[GAM] ZnPo (#186): mean atomic volume = 36.0 Å³/atom; vs observed: ZnPo (F-43m): volume = 31.39 Å³/atom (diffraction)
[DFT-HSE06] RhBiSe (#198), pressure: 6 GPa: strong-absorption onset (α = 10 μm⁻¹) = 1.522 eV, reflectance (589 nm) = 50.21 %, RI at 589 nm = 4.828, extinction coefficient at 589 nm = 2.196, RI at 193 nm = 1.356, extinction coefficient at 193 nm = 2.272
[DFT-r2SCAN] Ti2ZnGa3 (#65), uniaxially strained by -1% along [100]: longest center-to-vertex distance in the Ti coordination polyhedron = 2.914 Å, mean lateral strain ε_lat = 0.277 %
[PET-OMat-S (machine-learned potential)] Fe10CoNi (P-1): mean atomic volume = 11.5 Å³/atom
[DFT-PBEsol] BaLi2HfSe4 (I-42m): lowest q = 0 optical phonon frequency ν_opt (minus sign if imaginary) = 61.37 1/cm, one-third of the trace of the high-frequency dielectric tensor = 5.711, n∞ (orientational average) = 2.390, birefringence Δn (ne − no) = 0.019
[DFT-HSE06] Ta4Pd (I4/m): bulk modulus K = 208 GPa
[DFT-PBEsol] Cd2Cu2PAs (#187): average DOS within approximately ±0.2 eV of the Fermi level = 0.263 states/eV per atom
[SevenNet-0 (machine-learned potential)] double perovskite Ba2NiOsO6: mean atomic volume = 13.6 Å³/atom; vs observed: Ba2NiOsO6 (P-3m1): volume = 13.36 Å³/atom (diffraction)
[DFT-HSE06] K2HgSe2 (#12): mean atomic volume = 38.9 Å³/atom
[HSE12] HfNbTaTiC4 (#2), -2.4% isotropic strain within the (100) plane: average DOS within approximately ±0.4 eV of the Fermi level = 0.210 states/eV per atom
[DFT-HSE06] CoNi4Cu3 (#10), -1% isotropic strain within the (001) plane (remark: doubtful): mean atomic volume = 11.6 Å³/atom
[DFT-HSE06] Nb3C2 (#63): average DOS within approximately ±0.2 eV of the Fermi level = 0.320 states/eV per atom
[DFT-r2SCAN] Ag2AlBO4 (#82): effective mass of electrons = 0.40 mₑ
[TASK] SBr3 (#8) (remark: doubtful): effective mass of electrons = 2.30 mₑ
[PET-OMat-S (machine-learned potential)] LaFeCN (P4/nmm), at 5 GPa: mean atomic volume = 11.9 Å³/atom
[DFT-PBEsol] HgPbS2 (#115): calculated min. direct gap = 0.928 eV
[PBEsol+DMFT] FeV2InN (#123): largest long-lived d-shell local moment in the paramagnetic state = 1.298 μB, largest unscreened (instantaneous) d-shell local moment = 2.087 μB, mass enhancement m*/m = 2.454
[MS1] RuIrO4 (#31), (001) biaxial strain, ε∥ = +2.4%, ε⊥ = 0: average DOS within approximately ±0.4 eV of the Fermi level = 0.462 states/eV per atom, strain energy per atom = 23.05 meV atom⁻¹, average in-plane stress (σxx + σyy)/2 (tensile > 0) = 14.40 GPa
[HSE06+D3] Ga2TeSe (#156), ordering with P3m1 symmetry, 0% of pairs unlike: theoretical density = 5.161 g/cm^3, average nearest-neighbor distance = 2.506 Å
[DFT-PBEsol] Fe3Al (Fm-3m), +2% biaxial strain in the (111) plane, other dimensions held: average DOS within approximately ±0.2 eV of the Fermi level = 0.912 states/eV per atom, avg. Fermi velocity vF = 2.424 10⁵ m/s, spin polarisation near the Fermi level = -49.46 %, maximum atom-resolved spin moment = 2.364 μB, MAE (positive for easy axis) = -0.023 meV atom⁻¹, E_MCA/V (easy axis positive) = -0.311 MJ/m³; vs observed: unstrained Fe3Al (Fe3Al-type ordered, Fm-3m): magnetic anisotropy constant = -0.008 MJ/m³ (298 K, K1, annealed, ordered); unstrained Fe3Al (Fm-3m): ordered moment = 2.14 μB (for Fe, Fe I site)
[HSE06+D3] C5H5ClIN (#11), uniaxially strained by -1.5% along [001] (remark: doubtful): effective mass of electrons = 2.82 mₑ
[r2SCAN-L] Mn2B (#70), sheared by +1.2% between the [001] and [100] axes: average DOS within approximately ±0.4 eV of the Fermi level = 0.997 states/eV per atom
[DFT-PBEsol] Ba3LaTa4Ir4 (#107): mean atomic volume = 25.0 Å³/atom
[MACE-MPA-0 (machine-learned potential)] FeHg2Al3Ga3 (P-62m): lowest q = 0 optical phonon frequency ν_opt (minus sign if imaginary) = 38.56 1/cm
[DFT-PBEsol] TaCu4Al5 (#123): formation energy = -0.18 eV/atom
[mBJ] Rb3KCu2P2 (#6) (remark: doubtful): directional harmonic mean hole mass ⟨1/mh*⟩⁻¹ = 2.820 mₑ
[DFT-PBEsol] Cs2CdTiO4 (#82): formation energy = -2.09 eV/atom
[LAK] Pt2NiAl3 (Fmmm): average DOS within approximately ±0.4 eV of the Fermi level = 0.573 states/eV per atom, energy per atom referenced to the P-4m2 atomic arrangement = 28.69 meV atom⁻¹
[DFT-r2SCAN] SrCa3Au4 (#156): average DOS within approximately ±0.2 eV of the Fermi level = 0.427 states/eV per atom, shear modulus (VRH average) = 5.76 GPa, Hill-averaged Young's modulus = 16.29 GPa, C11 = 59.50 GPa, C12 = 49.28 GPa, C13 = 19.28 GPa
[DFT-PBEsol] Ni6CuGe (#187): formation energy = -0.14 eV/atom
[rev-vdW-DF2] AuNCO (#148): formation energy = 0.39 eV/atom
[DFT-r2SCAN] Zr5Au3 (#123) (remark: without LO-TO splitting): highest Γ-point phonon frequency = 211 1/cm